First-principles data

Q: What does revPBE+D3(BJ) give for AuIn in P4/mmm, tetragonal?
A: The D(E) averaged from about 0.2 eV below to about 0.2 eV above E$_F$ is 0.273 states/eV per atom and the Fermi velocity averaged over the Fermi surface is 12.61 10⁵ m/s.

Q: What does HSE06@PBE give for a chalcopyrite silver indium sulfide(110) slab (8.2 Å thin film)?
A: The calculated electronic band gap is 2.21 eV.
As measured, bulk AgInS2 (I-42d) has a band gap of 1.86 eV (300 K, polarized electroreflectance).

Q: What does PBEsol give for a (110) thin film of NbRh (~8 Å thick, outermost Rh replaced by Co)?
A: The calculated electronic band gap is 0.00 eV.

Q: What does PBE give for a (010)-oriented surface of SbPO$_4$ (antimony phosphate) in P2$_1$/m, monoclinic (18.2 Å thin film) (remark: doubtful: it includes the strain energy of another functional's geometry)?
A: The surface formation energy is 0.13 J/m2.

Task: estimate the PBEsol result for MgZn$_3$O$_4$ in Cm, monoclinic.
Answer: shortest interatomic distance d$_{min}$ 1.959 Å

Task: estimate the PW91 result for a substitutional Nb impurity at the Zr site in a sheet of ZrTiTe$_4$ (doped with 25% niobium).
Answer: D(E) averaged from about 0.4 eV below to about 0.4 eV above E$_F$ 0.493 states/eV per atom

Q: What does PBEsol+D3(BJ) give for a 2H-aluminum phosphide(11$\bar{2}$0) slab (13.5 Å thin film)?
A: The electron affinity (EA) is 3.89 eV.

Task: estimate the TPSS result for a substitutional Au impurity at the Ag site in AgMg$_2$GaS$_4$ in Pmn2$_1$, orthorhombic (1-in-4 replacement).
Answer: calculated widest DOS gap near the Fermi level E$_F$ 2.188 eV and calculated highest occupied to lowest unoccupied eigenvalue gap 2.188 eV

Task: estimate the PBE result for a HfCoSi(110) slab in F$\bar{4}$3m, cubic (8.2 Å thin film).
Answer: D(E) averaged from about 0.2 eV below to about 0.2 eV above E$_F$ 0.767 states/eV per atom and largest single-site spin moment (m$_{max}$) 0.001 Bohr magnetons

Task: estimate the HSE06@PBE result for a (001) thin film of Ba$_2$SnO$_4$ (barium orthostannate) (~13 Å thick, outermost Ba replaced by Pb).
Answer: calculated electronic band gap 3.67 eV

Q: What does PBE give for cubic BaZrO3 in Pm-3m?
A: The cell volume per atom is 15.2 Å3/atom.
Experiment gives BaZrO3 (Pm-3m) a volume of 14.73 Å³/atom (diffraction).

Q: What does PBE give for a substitutional Sn impurity at the Ti site in HfTiN$_2$ in P$\bar{6}$m2, hexagonal (1-in-9 replacement)?
A: The D(E) averaged from about 0.4 eV below to about 0.4 eV above E$_F$ is 0.316 states/eV per atom.

Q: What does PET-OMat-S (machine-learned potential) give for Hf$_5$TiN$_6$ in P$\bar{3}$m1, trigonal?
A: The C44 is 170.0 GPa and the Poisson's ratio (Voigt–Reuss–Hill average) is 0.262.

Task: estimate the PBEsol result for a RuNiGaAl(110) slab in P4mm, tetragonal (6.3 Å thin film).
Answer: vacuum work function 4.84 eV

Q: What does PBEsol give for SnPbTe$_2$ in P4/mmm, tetragonal?
A: The frequency of the highest optical mode at Γ in the computed cell is 94.29 cm^-1.

Q: What does PBEsol give for Al$_2$PAs in R3m, rhombohedral?
A: The C13 is 42.46 GPa, the C33 is 152.8 GPa, the C44 is 37.23 GPa, the Poisson's ratio (Voigt–Reuss–Hill average) is 0.273, the empirically estimated Vickers hardness is 6.387 GPa and the v$_L$ (polycrystal) is 6.661 km s⁻¹.

Q: What does PBEsol give for Ag2PbSiS4 in Aem2 (remark: doubtful: the gap is so narrow that the bands may be inverted)?
A: The average electron effective mass is 0.48 m0.

Q: What does AM05 give for an InAl$_3$(0001) slab in P6$_3$/mmc, hexagonal (12.8 Å thin film)?
A: The vacuum work function is 3.94 eV.

Q: What does PBEsol give for an InAlP$_2$(11$\bar{2}$0) slab in P3m1, trigonal (4.0 Å thin film)?
A: The mean nearest-neighbor separation is 2.353 Å, the z$_{max}$ − z$_{min}$ of the slab's atomic positions is 2.606 Å and the shortest interatomic distance d$_{min}$ is 2.308 Å.

Task: estimate the MACE-MPA-0+D3(BJ) (machine-learned potential) result for Sb$_4$Se$_3$Te$_3$ in Pm, monoclinic.
Answer: K$_0$ 35 GPa

Q: What does HSE06+D3(BJ) give for the (11-20) surface of Y2ScGaN4 in R3m (8.2 Å film)?
A: The electron affinity (EA) is 1.94 eV.

Q: What does PET-OMat-S (machine-learned potential) give for a neutral vacant Fe site in ε-iron monosilicide (supercell size: 32 atoms, chemical potential limit: Si-rich)?
A: The E$_f$ is 0.36 eV.

Q: What does r2SCAN give for LaAg$_2$Mg in Fm$\bar{3}$m, cubic?
A: The cell length a is 7.235 Å, the mass per unit volume is 6.646 g cm⁻³, the mean nearest-neighbor separation is 3.133 Å and the avg. distance from Mg to its 8 NNs is 3.133 Å.

Q: What does PBE give for a (100)-oriented surface of TiSiO$_4$ (titanium orthosilicate) in Cmmm, orthorhombic (9.4 Å thin film)?
A: The E$_{vac}$ − E$_{VBM}$ is 7.45 eV.